DFT results

Crystal  Symmetry  System  Functional  Remark  Result  measured
Sn2GeSi  R3m, #160  1.5 GPa  DFT-PBEsol  -  calculated band gap 0.0 eV  -
Ta2O5  I4/mmm, #139  -  DFT-PBEsol  -  lattice constant a 5.252 Å; lattice constant c 9.590 Å; density 5.548 g/cm³; mean distance to the nearest neighbour 1.909 Å  Ta2O5 (phase not stated): density = 8.2 g/cm³ (given as specific gravity)
MgWO4  I41/amd, #141  -  DFT-PBEsol  -  hole mass (harmonic mean over directions) 3.159 m_e  -
Ru3C  Cmcm, #63  6 GPa  r2SCAN+rVV10  -  calculated band gap 0.0 eV  -
fcc Sn  -  -  DFT-PBEsol  -  density 7.481 g/cm³; mean distance to the nearest neighbour 3.340 Å; lattice constant a 4.724 Å; mean distance from the Sn site to its 12 nearest neighbours 3.340 Å  Sn (β, tetragonal, I41/amd): density = 7.265 g/cm³ (293 K)
CaLu2CrO6  R-3, #148  fixed CaLa2CrO6 cell  revPBE  -  net moment 0.2 μB/atom  -
Mo3P  I-42m, #121  [001] axis strained uniaxially by -0.75%  PET-OMat-S (machine-learned potential)  -  volume 15 Å³/atom  unstrained Mo3P (I-42m): volume = 14.46 Å³/atom (173 K, diffraction)
KMgBi  P4/nmm, #129  -  revTPSS  -  energy of formation -0.5 eV/atom  -
NaZnHBr2  Pmmm  -  SevenNet-0 (machine-learned potential)  without LO-TO splitting  top optical phonon 1665 cm-1  -
ReMoS4  -  two-dimensional crystal, uniaxially strained in-plane by +0.8%, normal to a shortest lattice vector  DFT-r2SCAN  -  work function 4.6 eV  -
ScInAl2N4  Aem2, #39  -  PET-OMat-S (machine-learned potential)  -  transverse speed of sound in a polycrystal 4.117 km/s; elastic Debye temperature 584.7 K  -
Ga4InAs2Sb3  R3m, #160  -  DFT-PBE  -  energy of formation -0.2 eV/atom  -
α-BiB3O6  C2, #5  [001] axis strained by -2.4%, remaining dimensions unchanged  DFT-PBEsol  -  lowest optical phonon at the zone centre (negative if imaginary) 125.4 cm⁻¹; mean electronic relative permittivity 3.506; long-wavelength refractive index (mean over directions) 1.873  unstrained BiB3O6 (C2): refractive index = 1.757 (single crystal, at 1064 nm, least principal value, 298 K); unstrained BiB3O6 (monoclinic, C2): electronic permittivity = 2.9 (single crystal, along b, 300 K, polarized IR reflectivity)
HfWS2Se2  -  two-dimensional crystal  DFT-PBEsol  -  mean distance to the nearest neighbour 2.478 Å; height between the outermost atoms 3.306 Å; lattice constant a 3.344 Å; lattice constant b 5.901 Å; mean distance from the Hf site to its 6 nearest neighbours 2.580 Å  -
HfZr2TiSi4  Pm  -3% biaxial strain in the (001) plane  DFT-r2SCAN  -  energy relative to the unstrained cell 33.72 meV/atom; mean in-plane stress, positive in tension -11.21 GPa  -
Mn3Ru3AsP2  P-6, #174  -  DFT-PBEsol  -  volume 13 Å³/atom  -
K4Ni7Si2  R-3m  -  DFT-PBE  -  volume 19 Å³/atom  -
TaNbP2  R-3m, #166  -  DFT-PBEsol  -  density of states within about 0.2 eV of the Fermi level 0.719 states/eV per atom  -
Zr2NS  P4/mmm, #123  -  SevenNet-0 (machine-learned potential)  without LO-TO splitting  top optical phonon 373 cm-1  -
CdNiSe2  R3m  -  DFT-PBE  -  net moment 0.3 μB/atom  -
Sr2HfSnN4  C2/m, #12  -  revPBE  -  mean electron mass 0.18 m_e  -
Ga3AlAs4  Pm, #6  +1% (001) biaxial strain  HSE06@PBE  -  calculated smallest direct gap 1.356 eV  Ga0.75Al0.25As (alloy, F-43m): band gap = 1.81 eV (film, 300 K, direct, reflectivity)
InCoF4  P-43m, #215  -  DFT-PBEsol  -  net moment 0.4 μB/atom  -
GaAl5PAs5  P3m1, #156  -2.25% (0001) biaxial strain  DFT-PBE  -  density of states within about 0.4 eV of the Fermi level 0.294 states/eV per atom; energy relative to the unstrained cell 8.905 meV/atom; mean in-plane stress, positive in tension -3.183 GPa  -
InGaPAs  Pmm2, #25  +1.5% (001) biaxial strain  DFT-PBE  doubtful: the gap is so narrow that the bands may be crossed or inverted  calculated smallest direct gap 0.031 eV  -
TiN  -  -  PBEsol+SOC  -  density of states within about 0.2 eV of the Fermi level 0.402 states/eV per atom; mean Fermi velocity 7.332 10⁵ m/s  -
CrB-type CaSi  -  2 GPa  PET-OMat-S (machine-learned potential)  without LO-TO splitting  top optical phonon 394 cm-1  CaSi (Cmcm): highest zone-centre phonon = 355.9 cm⁻¹ (film, micro-Raman at room temperature)
Tl3Al  P-6m2, #187  2 GPa  PW91  doubtful  density of states within about 0.2 eV of the Fermi level 0.333 states/eV per atom  -
Sc2LaAlO6  R3, #146  9 GPa  MACE-MPA-0 (machine-learned potential)  -  volume 12 Å³/atom  -
ZrNbMo2N4  P2/m, #10  +1.5% (001) biaxial strain  DFT (LDA)  -  calculated band gap 0.0 eV  -
GaCdInO4  R3m  at 7.5 GPa  DFT (LDA)  -  volume 12 Å³/atom  -
IF3  Cmc21, #36  -  HSE06@PBE  -  calculated smallest direct gap 3.339 eV  -